DFT results

With vdW-DF-cx, we obtain for a neutral antimony monovacancy in CuNiSb2 (P-3m1, no. 164) (36-atom simulation cell, with respect to the elemental phases) (remark: doubtful: it includes the strain energy of another functional's geometry) an E_form of 1.98 eV.
Calculations on a fluorine-on-oxygen substitution (site 2 of 2) in Ti3Sr2BaO9 (P-3m1, no. 164) (substitution level 1/18) with GGA-PBE (remark: doubtful) yield a M_tot per cell of 0.115 μB and a largest single-site spin moment (m_max) of 0.027 μB.
With PET-OMat-S (machine-learned potential), we obtain for Ge2BiSbTe5 (Cm, no. 8) a frequency of the lowest Γ-point optical mode (negative values denote imaginary frequencies) of -68.72 cm-1.
Calculations on strontium zinc oxide (Pnma, no. 62) with rigid-ion Morse (force field) yield an atomic volume of 13.9 Å³ per atom. Measurements on SrZnO2 (Pnma) find a volume of 13.90 Å³/atom (diffraction).
With HSE06@PBE, we obtain for a two-dimensional crystal of Mg4H2O5 (P-3m1, no. 164) (number of layers: 2) an electron affinity (EA) of 0.82 eV.
Calculations on a germanium(0 0 1) slab (Cmcm, no. 63) (hydrogen-terminated film, 19.8 Å thick) with GGA-PBE yield a valence band maximum below the vacuum level of 4.16 eV.
Calculations on an oxygen-on-nitrogen substitution in Zr2CN (R-3m, no. 166) (substitution level 1/7) with GGA-PBEsol yield a unit-cell parameter a of 3.262 Å, a c lattice constant of 16.00 Å, an average distance from the dopant site to its 6 nearest neighbors of 2.359 Å and a relative variation of the volume per atom of 0.035 %.
With PBE+D3, we obtain for a CuPt-ordered GaP0.5As0.5(11-20) slab (6.0 Å thick film) a valence band maximum below the vacuum level of 5.25 eV.
Calculations on MgZnO2 (P3m1) with revPBE yield a theoretical width of the largest electronic gap close to E_F of 1.660 eV and a theoretical energy of the lowest unoccupied state relative to the highest occupied state of 1.660 eV. In the lab, MgZnO2 (alloy, P63mc) shows a band gap of 4.5 eV (film).
Calculations on ordered Rb0.5K0.5TcO4 (I-4, no. 82) with GGA-PBEsol (remark: doubtful) yield a directional harmonic mean hole mass ⟨1/m_h*⟩⁻¹ of 5.442 m0.
Calculations on WC-type vanadium nitride with WC (remark: doubtful) yield a near-Fermi-level density of states (DOS, window half-width ≈ 0.2 eV) of 0.145 states/eV per atom.
Calculations on a neutral selenium-on-tungsten antisite defect (next to 6 Se) in ordered W0.5Mo0.5S0.25Se1.75 (P3m1, no. 156) (36 atoms per supercell) with r2SCAN+D3(BJ) yield a mean radial shift ⟨Δr⟩ of the defect's first neighbours (negative if inward) of 0.135 Å and a largest host-atom relaxation distance of 0.185 Å.